Computed values

ordered GaAs₀.₈Sb₀.₂ [Imm2], (100) slab, 8.1 Å thick film | DFT (PBEsol) | electron affinity 4.0 eV
ordered Sc₀.₅Ga₀.₅N [P3m1], (11-20) slab, 10.2 Å thick film | DFT (PBEsol) | electron affinity 2.2 eV
cristobalite-type AlPO₄ [I-4], (100) slab, 7.6 Å thick film | PBE0@PBE | electron affinity 3.9 eV
tetragonal TiSrO₃, (100) slab, 5.6 Å thick film | DFT (PBE) | electron affinity 2.4 eV [experiment: TiSrO3 (perovskite, Pm-3m): electron affinity 4.1 eV (single crystal)]
rutile TiO₂ [P4₂/mnm], (101) slab, 5.0 Å thick film | AM05 | electron affinity 4.3 eV [experiment: TiO2 (rutile, P42/mnm): electron affinity 4 eV (single crystal, vacuum-reduced n-type, derived using Au work function 4.9 eV, Au Schottky barrier height)]
orthorhombic tridymite (SiO₂) [C222₁], (110) slab, 13.0 Å thick film | r2SCAN meta-GGA | electron affinity 4.7 eV [experiment: SiO2 (phase not stated): electron affinity 0.9 eV]
ordered Ge₀.₅Si₀.₅O₂ [P2/c], (001) slab, 9.3 Å thick film | DFT (PBEsol) | electron affinity 4.0 eV
Sb2Se2Te [R3m], sheet, 2 layers | PBE+D3(BJ) (remark: doubtful) | electron affinity 5.0 eV